Calculated properties

compound	space group	case	theory	result	experiment
stannic sulfide (SnS2)	I-42d, no. 122	neutral interstitial H atom (H_i), 30-atom supercell	PBE	max. displacement of host atoms 0.496 Å	-
rutile TiO2	P42/mnm	(110) surface, 6.5 Å film	r2SCAN+rVV10	ionisation energy 7.84 eV	ionisation energy = 8 eV ((110) face)
Ni2Pt3Co	P4/mmm, no. 123	-	r²SCAN	electronic density of states near the Fermi level (within about 0.4 eV) 0.992 states/eV per atom; degree of spin polarisation around EF -60.05 %; largest on-site spin moment 2.124 μB	-
cobalt disilicide (CoSi2)	-	slab cut parallel to the (111) plane, ~9 Å thick, outermost Si replaced by Ta	PBEsol	electronic density of states near the Fermi level (within about 0.2 eV) 0.501 states/eV per atom	-
Zr2CSn MAX phase	P63/mmc	(11-20) surface, 5.1 Å film	r²SCAN	E_vac − EF 3.27 eV	-
NiRuGe2	P21, no. 4	(100) facet, 9.5 Å slab	PBE	electronic density of states near the Fermi level (within about 0.2 eV) 0.560 states/eV per atom	-
KBi4O6I	P6/mmm	-	r²SCAN	me* 0.35 m_0	-
TiHf2S6	C2/m, no. 12	freestanding sheet, 1 layer thick	HSE06	computed bandgap energy 1.46 eV	-